PET-OMAD-S (machine-learned potential) predicts that In3GaPAs3 (space group Cm) has a volume of 26 Å³ per atom.

PBEsol predicts that Nb4Mo2Si3Ge (space group Imma, no. 74) has a volume of 15 Å³ per atom.

PET-OMat-S (machine-learned potential) predicts that Mg3ZnO4 (space group Cmmm, no. 65) has a volume of 10 Å³ per atom.

HSE06 predicts that In4Ga2P5As (space group P3m1, no. 156) (uniaxially strained by +3% along [1-100]) has a volume of 25 Å³ per atom.

MACE-MPA-0 (machine-learned potential) predicts that LaY2Ni4Zn2 (space group C2/m, no. 12) has a volume of 19 Å³ per atom.

r2SCAN predicts that Co2Pt2Ni3 (space group R-3m, no. 166) (uniaxially strained by -3.6% along [1-100]) has a volume of 12 Å³ per atom.

r2SCAN gives MoP (molybdenum monophosphide) (space group P-6m2, no. 187) (biaxial ε∥ = -1%, (11-20) plane) a volume of 14 Å³ per atom. Measurements on unstrained MoP (P-6m2) find a volume of 14.35 Å³/atom (diffraction).

WC predicts that cubic germanium monotelluride (space group Fm-3m, no. 225) (P = 8 GPa) has a volume of 23 Å³ per atom. Measurements on GeTe (Fm-3m) at ambient pressure find a volume of 27.16 Å³/atom (diffraction).

r2SCAN predicts that Ti5Al11 (space group P4mm, no. 99) (uniaxially strained by +1.2% along [110]) has a volume of 16 Å³ per atom.

rSCAN predicts that ZrN (zirconium mononitride) (space group P63/mmc, no. 194) has a volume of 12 Å³ per atom. As measured, ZrN (Fm-3m) has a volume of 11.99 Å³/atom (diffraction).

PET-OMat-S (machine-learned potential) gives RbLiCrO4 (space group P63, no. 173) a volume of 17 Å³ per atom. Experimentally, RbLiCrO4 (P63) has a volume of 16.89 Å³/atom (diffraction).

r2SCAN+D3(BJ) gives Ag5Au2 (space group I4/mmm, no. 139) a volume of 17 Å³ per atom.